Formula  Space group  Functional  Average volume per atom [Å³/atom]  observed
SrCu16Be7SnSi7Te32  P-42m  r²SCANh  26.0  -
Mg₈FeGa₈Al₇O₃₂  C2  r2SCAN meta-GGA  9.7  -
Rb₃NdSb₂O₆  P-3m1  r2SCAN meta-GGA  21.1  -
Y₁₃Hf₁₆N₃₀  P-3m1  r2SCAN meta-GGA  12.8  -
LaNiSn₂  Cmcm  r2SCAN meta-GGA  23.6  -
δ-NiIn  Pm-3m  r2SCAN meta-GGA  15.1  -
Gd2TiO5  Pnma  HSE06 hybrid DFT  13.9  -
CaY₇B₁₆  P6/mmm  r2SCAN meta-GGA  12.2  -
NaNi34Zn23GaGe5  Cmmm  r2SCAN meta-GGA  11.7  -
NaInTe₂  I-42d  r²SCAN+rVV10  37.2  NaInTe2 (I4/mcm): volume = 31.53 Å³/atom (diffraction)
Mn4GeSb  P4mm  r2SCAN meta-GGA  17.3  -
Ni₃IrGe₄  Pm  r²SCAN+rVV10  13.8  -